| Crystal | Space group | Case | Functional | Remark | Result | expt. |
|---|---|---|---|---|---|---|
| wurtzite mercury(II) telluride | P6$_{3}$mc, #186 | - | WC | - | bulk elastic modulus 42 GPa | HgTe (zincblende, F-43m): bulk modulus 43 GPa |
| 2H-CuGaO2 | P63/mmc | - | r²SCANh | - | computed minimum direct band gap 3.012 eV | CuGaO2 (Pna21): band gap 1.47 eV (powder, diffuse reflectance absorption edge) |
| Gd2TiAlO6 | P4/mmm | - | DFT (PBEsol) | - | formation energy from the elements -3.3 eV per atom | - |
| KTaO3 | Pm-3m | - | GW (G0W0 from PBE) | - | computed band gap E$_{g}$ 3.4 eV | band gap 3.55 eV (295 K, spectroscopic ellipsometry) |
| CrNbO4 | I-4m2 | +2% biaxial strain in the (001) plane | revTPSS | - | net magnetization 0.5 Bohr magnetons per atom | - |
| KRu$_{2}$S$_{6}$ | Fd-3m, #227 | - | DFT (PBE) | - | formation energy from the elements -0.1 eV per atom | - |
| Sn5Ge6Si3 | R3m | -1.5% biaxial strain in the (0001) plane | DFT (PBEsol) | - | V/N 26 Å3/atom | - |
| Na3Cr2Co2O8 | Pmmn | - | r2SCAN meta-GGA | - | maximum local spin moment 2.700 μB | - |
| BeTe (beryllium telluride) | F-43m, #216 | - | DFT (PBE) | - | V/N 23 Å3/atom | - |
| zinc blende cadmium(II) selenide | F-43m, #216 | lattice fixed to that of CdS | HSE06 hybrid DFT | - | computed band gap E$_{g}$ 1.4 eV | unstrained CdSe (zincblende, F-43m): band gap 1.67 eV |
| LiBiSn$_{2}$O$_{6}$ | R3, #146 | P = 4 GPa | HSE06@PBE | - | computed band gap E$_{g}$ 3.2 eV | - |
| zinc blende germanium carbide | F-43m, #216 | +2% biaxial strain parallel to (001) | GW (G0W0 from PBE) | - | computed band gap E$_{g}$ 1.9 eV | - |
| CuPt-ordered InAlP$_{2}$ | - | uniaxial strain ε = +0.75% along [11-20] | DFT (PBE) | - | average strain perpendicular to the loading direction -0.193 % | - |
| cubic gallium mononitride | - | -1.2% biaxial strain parallel to (110) | PW91 | - | strain energy per atom 4.357 meV/atom; average in-plane normal stress (+ tensile, − compressive) -4.734 GPa | - |
| GeSi3 | C2/m | - | GW (G0W0 from PBE) | - | computed band gap E$_{g}$ 1.0 eV | - |
| LaIr$_{3}$ | R-3m, #166 | uniaxial strain ε = +2% along [1-100] | DFT (PBEsol) | doubtful: the cells may differ in a second way, such as a distortion that only some of them made, so their differences needn't come from the stated change | average DOS within approximately ±0.4 eV of the Fermi level 0.893 states/eV per atom; strain energy per atom 1.738 meV/atom; longitudinal stress in uniaxial tension (+) or compression (−) 3.169 GPa | - |
| Sn$_{2}$BrI$_{3}$ | P3m1, #156 | - | DFT-LDA | doubtful: it includes the strain energy of another functional's geometry | formation energy from the elements -0.9 eV per atom | - |
| Li2Sr2PAs | Pmm2 | - | PET-MAD-S 1.6 (machine-learned potential) | - | bulk elastic modulus 42 GPa | - |
| W$_{2}$Mn$_{3}$Si | P6$_{3}$/mmc, #194 | - | DFT (PBE) | - | formation energy from the elements -0.2 eV per atom | - |
| Mo$_{2}$PSe$_{2}$ | R-3m, #166 | lattice fixed to that of Mo$_{2}$PTe$_{2}$ | PBE+D3(BJ) | - | average nearest-neighbour interatomic distance 2.519 Å; average of the 3 shortest interatomic distances from the Se site 2.684 Å | - |
| SrAl2SnO6 | R32 | - | DFT (PBEsol) | - | CBM effective mass 0.25 m_e | - |
| Ca2AsH | P-6m2 | at 6 GPa | DFT (PBEsol) | - | V/N 24 Å3/atom | - |
| spinel cadmium thiochromite | - | without spin polarization | DFT (PBE) | - | V/N 18 Å3/atom | CdCr2S4 (Fd-3m): volume 19.05 Å³/atom (diffraction) |
| Cs$_{2}$Ni$_{6}$O$_{7}$ | Pnnm, #58 | - | r2SCAN meta-GGA | - | net magnetization 0.0 Bohr magnetons per atom | - |